Computed values

Y<sub>3</sub>Fe<sub>2</sub>Au in P4/mmm, tetragonal by DFT-LDA (remark: doubtful: it includes the strain energy of another functional's geometry) -> enthalpy of formation -0.1 eV/atom
AgInSTe in R3m, rhombohedral by hybrid DFT (HSE06) -> enthalpy of formation -0.3 eV/atom
Zn2PAs3 in Cmc21 by DFT-LDA (remark: doubtful: it includes the strain energy of another functional's geometry) -> enthalpy of formation 0.0 eV/atom
LaIrSn<sub>2</sub> in Cmcm, orthorhombic by optB86b-vdW (remark: doubtful: it includes the strain energy of another functional's geometry) -> enthalpy of formation -0.7 eV/atom
Na4C4P3N in Amm2 by hybrid DFT (HSE06) -> enthalpy of formation 0.4 eV/atom
CoPtNi<sub>2</sub>Si<sub>4</sub> in I4mm, tetragonal by optB88-vdW (remark: doubtful: it includes the strain energy of another functional's geometry) -> enthalpy of formation -0.2 eV/atom
Hf<sub>2</sub>WC<sub>2</sub>N in Imm2, orthorhombic by MS-PBEl (remark: doubtful: it includes the strain energy of another functional's geometry) -> enthalpy of formation -0.8 eV/atom
In<sub>6</sub>AlAs<sub>7</sub> in R3m, rhombohedral by PBEsol+D3(BJ) (remark: doubtful: it includes the strain energy of another functional's geometry) -> enthalpy of formation -0.2 eV/atom
Ca<sub>2</sub>ScBiSn<sub>2</sub>O<sub>9</sub> in Cmmm, orthorhombic by OFR2 (remark: doubtful: it includes the strain energy of another functional's geometry) -> enthalpy of formation -2.2 eV/atom
Mg<sub>4</sub>Pd<sub>2</sub>GaAl in P-62m, hexagonal by PET-MAD-S 1.6 (machine-learned potential) -> enthalpy of formation -0.5 eV/atom
MgZn<sub>3</sub>Se<sub>4</sub> in P3m1, trigonal by vdW-DF-cx -> enthalpy of formation -0.8 eV/atom
D0c Pt<sub>3</sub>Al by DFT (PBEsol) -> enthalpy of formation -0.7 eV/atom; vs measured: Pt3Al (P4/mbm): formation enthalpy -280 kJ/mol (quoted from the de Boer 1988 and Pretorius 1991 compilations)